{"compound": "orthorhombic LiClO₄", "space_group": "Pnma, No. 62", "method": "MS2", "enthalpy of formation [eV atom⁻¹]": -0.5, "measured": "formation enthalpy -380.74 kJ/mol (298.15 K)"}
{"compound": "Y₃Al₅O₁₂ garnet", "method": "r2SCAN+rVV10", "remark": "the highest of several", "LO phonon frequency at Γ [cm^-1]": 862}
{"compound": "α-CsCl", "space_group": "Pm3̄m, No. 221", "method": "r2SCANh", "lattice constant a [angstrom]": 4.136, "measured": "a = 4.11 Å (CsCl type, form stable below 445 C)"}
{"compound": "tetragonal TbB₄", "space_group": "P4/mbm, No. 127", "method": "LDA", "C33 [GPa]": 472, "C44 [GPa]": 126, "C66 [GPa]": 140}
{"compound": "rutile CrO₂", "method": "PBE+U", "enthalpy of formation [eV atom⁻¹]": -2.1, "measured": "formation enthalpy -590 kJ/mol (298 K)"}
{"compound": "cubic SrTiO₃", "space_group": "Pm3̄m, No. 221", "method": "HSE", "computed energy band gap [eV]": 3.4, "measured": "band gap 3.2 eV (298 K)"}
{"compound": "α-GaN", "method": "vdW-DF2", "volume [Å3/atom]": 12, "measured": "volume 11.52 Å³/atom (diffraction)"}
{"compound": "L12 LuPt₃", "space_group": "Pm3̄m, No. 221", "method": "GGA-PBE", "magnetization M [μB/atom]": 0.0}
{"compound": "alpha-Sc", "method": "vdW-DF3-opt2", "volume [Å3/atom]": 24, "measured": "volume 24.81 Å³/atom (diffraction)"}
{"compound": "hexagonal Mo₅Ge₃", "space_group": "P6₃/mcm, No. 193", "method": "GGA-PBEsol", "volume [Å3/atom]": 15}
{"compound": "Heusler Ni2HfAl", "space_group": "Fm-3m", "method": "MACE-MPA-0 (a learned potential that was trained on PBE), at its own relaxed structure and not DFT's", "volume [Å3/atom]": 14}
{"compound": "δ-Er₂S₃", "system": "geometry: r2SCAN", "method": "r2SCAN0", "remark": "4f levels left out", "computed energy band gap [eV]": 3.2, "measured": "band gap 2.58 eV (monoclinic, single crystal)"}
{"compound": "orthorhombic Ba₂YCu₃O₇", "space_group": "Pmmm, No. 47", "method": "MS2", "remark": "the same as without the splitting, since it is a metal in MS2", "highest phonon frequency as q → 0 including the nonanalytic term [cm^-1]": 586}
{"compound": "orthorhombic CsYCdSe₃", "space_group": "Cmcm, No. 63", "method": "MS2", "volume [Å3/atom]": 32, "measured": "volume 30.91 Å³/atom (153 K, diffraction)"}
{"compound": "xenotime YbPO₄", "method": "HSE", "remark": "in its own antiferromagnetic order", "magnetization M [μB/atom]": 0.0}
{"compound": "hexagonal CsMnBr₃", "space_group": "P6₃/mmc, No. 194", "method": "r²SCAN", "enthalpy of formation [eV atom⁻¹]": -1.6}
{"compound": "orthorhombic Cs₂CuNbSe₄", "space_group": "Fddd, No. 70", "system": "lattice parameters and atomic positions from r2SCAN+rVV10", "method": "HSE", "computed Eg (direct) [eV]": 2.91}
{"compound": "calcite-type FeBO₃", "method": "HSE", "remark": "the highest polar mode's", "zone-centre transverse optical phonon frequency [cm^-1]": 1229}
{"compound": "zinc-blende AlP", "space_group": "F-43m", "method": "r2SCAN0", "Debye temperature TD [K]": 578, "measured": "Debye temperature 687 K (300 K)"}
{"compound": "scheelite-type PbMoO₄", "method": "r²SCAN", "C33 [GPa]": 98.6, "C44 [GPa]": 26.8, "C66 [GPa]": 39.6, "measured": "C33 95.2 GPa (experiment of Gabrielyan 1975), C44 26.7 GPa (wulfenite, 298 K), C66 35.4 GPa (single crystal, 293 K)"}
{"compound": "perovskite LaRhO₃", "method": "HSE06+D3", "computed energy band gap [eV]": 2.2, "measured": "band gap 1.6 eV (perovskite, approximate value)"}
{"compound": "CsCl-type TlCl", "method": "HSEsol", "lattice constant a [angstrom]": 3.784, "measured": "a = 3.843 Å (CsCl type (B2))"}
{"compound": "triclinic AgBiP₂S₆", "space_group": "P1̄, No. 2", "method": "BEEF-vdW", "remark": "it relaxed far from the starting structure", "enthalpy of formation [eV atom⁻¹]": -0.3}
{"compound": "marcasite FeTe₂", "space_group": "Pnnm, No. 58", "method": "rVV10", "enthalpy of formation [eV atom⁻¹]": -0.1, "measured": "formation enthalpy -17.2 kcal/mol (298 K)"}